Calculated properties

When AlMn3V2 (space group Cmmm) (+1.6% uniaxial deformation along [100]) is calculated with DFT-PBEsol (remark: doubtful), the net moment is 0.30 μB per atom. We ran DFT-r2SCAN on GeNi2Ru2Si (space group P4mm) and found that its net moment is 0.54 μB per atom. In the lab, unstrained BaFeO3 (cubic perovskite, Pm-3m) shows a saturation moment per atom of 0.7 μB (powder, in a saturating field, magnetisation). We ran DFT-HSE06 on cubic BaFeO3 (space group Pm-3m) (+2.4% biaxial strain in the (111) plane) and found that its net moment is 0.80 μB per atom. When Co2Ni8PdPt (space group C2/m) is calculated with rVV10, the net moment is 0.78 μB per atom. We ran DFT-HSE06 on F6MoNaTl2 (space group Fm-3m) (+1% equibiaxial strain in (111)) and found that its net moment is 0.30 μB per atom. When LaMnFeSn2 (space group I-4m2) is calculated with HSE03 (remark: not the ground state), the net moment is 1.42 μB per atom. We ran DFT-PBEsol on Al2Co2Ti (space group I4/mmm) and found that its net moment is 0.50 μB per atom. When AuGePr (space group P63mc) is calculated with PBEsol+U, the net moment is 0.68 μB per atom. When AlB2-type CrB2 (space group P6/mmm) is calculated with DFT-r2SCAN, the net moment is 0.67 μB per atom. When MnNi2Pd (space group C2/m) is calculated with WC, the net moment is 1.23 μB per atom. We ran DFT (LDA) on BFeY (space group P4/nmm) (remark: doubtful: the result may owe much to the strain of another method's geometry) and found that its net moment is 0.39 μB per atom. When EuZn (space group P4/mmm) is calculated with DFT (LDA), the net moment is 0.00 μB per atom. We ran HSE12s on BaSrFe2S6 (space group Fm-3m) and found that its net moment is 1.02 μB per atom. We ran AM05 on Al3FeZr2 (space group R-3m) and found that its net moment is 0.27 μB per atom. When As2CrTa (space group P-3m1) is calculated with DFT (LDA), the net moment is 0.00 μB per atom. We ran DFT-r2SCAN on Fe2LaO6Sr (space group Fm-3m) and found that its net moment is 0.82 μB per atom. When diiron silicide (Fe2Si) (space group P-3m1) (-0.5% equibiaxial strain in (0001)) is calculated with HISS, the net moment is 1.68 μB per atom. When Ir2O8TaV (space group Immm) (+0.5% equibiaxial strain in (001)) is calculated with DFT-r2SCAN, the net moment is 0.04 μB per atom. When CrPd2Ni3P3 (space group Amm2) is calculated with rVV10, the net moment is 0.18 μB per atom. We ran DFT-PBEsol on Fe5Hf (space group F-43m) (P = 2.5 GPa) and found that its net moment is 1.64 μB per atom. We ran revTPSS on Co3Ni (space group Pm-3m) and found that its net moment is 1.41 μB per atom. When hexagonal Gd2O3 (space group P-3m1) (-1.2% biaxial strain in the (10-10) plane) is calculated with TASK, the net moment is 2.80 μB per atom. When HSTb (space group P4/nmm) is calculated with PBEsol+SOC, the net moment is 1.98 μB per atom. When ReSSe3Ti (space group P3m1) is calculated with rVV10, the net moment is 0.14 μB per atom.